First-principles data

At the OFR2 level, monoclinic hafnium oxide shows a volume of 11.3 Å³ per atom. As measured, it has a volume of 11.53 Å³/atom (diffraction).

At the PET-OMat-S (machine-learned potential) level, Zn7Sn3 (space group C2/m) (remark: without LO-TO splitting) shows a highest zone-center phonon of 193 cm⁻¹.

According to PBEsol, BeGeOs (space group I4mm) has a bulk modulus of 229 GPa.

According to rVV10, titanium ditelluride (TiTe2) (space group P63/mmc) has a volume of 28.0 Å³ per atom. Experimentally, TiTe2 (P-3m1) has a volume of 26.76 Å³/atom (diffraction).

At the HSE06 level, AlLaLi2O4 (space group I-42m) shows a calculated smallest direct gap of 6.754 eV.

According to Stillinger-Weber (force field), ordered Hg0.4Zn0.6S0.4Te0.6 (space group R3m) (sheared by +4.5% between the [1-100] and [11-20] axes) has a lowest optical phonon at the zone centre (negative if imaginary) of 28.19 cm⁻¹.

At the r2SCAN level, AlMgPt2Sr (space group I-4m2) (lattice parameters set to CaMgPt2Al values) shows a lowest optical phonon at the zone centre (negative if imaginary) of 100.9 cm⁻¹.

According to r²SCAN+D3(BJ)-ATM, ordered KAlSe1.5Te0.5 (space group C2) (remark: doubtful: it includes the strain energy of another functional's geometry) has a formation energy of -1.20 eV per atom.

At the PBEsol level, Ba2CaMgSe4 (space group P2/m) shows a hole mass (harmonic mean over directions) of 0.378 m_e, a shear modulus (Hill average) of 24.66 GPa, a Young's modulus (Hill average) of 62.99 GPa, a Poisson's ratio (Hill average) of 0.277 and a longitudinal speed of sound in a polycrystal of 4.098 km/s.

According to PBEsol, Cu3Ti (space group Pm-3m) has a volume of 12.8 Å³ per atom.

At the PBEsol level, BaPb3S5SeSr2 (space group Cm) shows a longitudinal speed of sound in a polycrystal of 3.950 km/s, a transverse speed of sound in a polycrystal of 2.216 km/s and an elastic Debye temperature of 242.9 K.

According to HSE06, ordered MgSe0.25Te0.75 (space group R3m) (-2.4% biaxial strain parallel to (0001), zero out-of-plane strain) has a calculated band gap of 2.87 eV.

According to PBEsol, Cd2SiTe4 (space group I-42m) (on the lattice of Mg2SiTe4) has a lowest optical phonon at the zone centre (negative if imaginary) of 41.24 cm⁻¹, a mean electronic relative permittivity of 8.732, a long-wavelength refractive index (mean over directions) of 2.955 and a birefringence (extraordinary less ordinary index) of -0.092.

At the PBEsol level, AsAuPt6 (space group Fm-3m) shows a bulk modulus of 243 GPa.

According to SevenNet-0 (machine-learned potential), GeMn2Pt (space group P4/mmm) (uniaxial strain ∥ [100]: -3.6%) has a lowest optical phonon at the zone centre (negative if imaginary) of -55.68 cm⁻¹.

At the BLYP level, GaPdPt2 (space group Fmmm) shows a density of states within about 0.2 eV of the Fermi level of 0.595 states/eV per atom.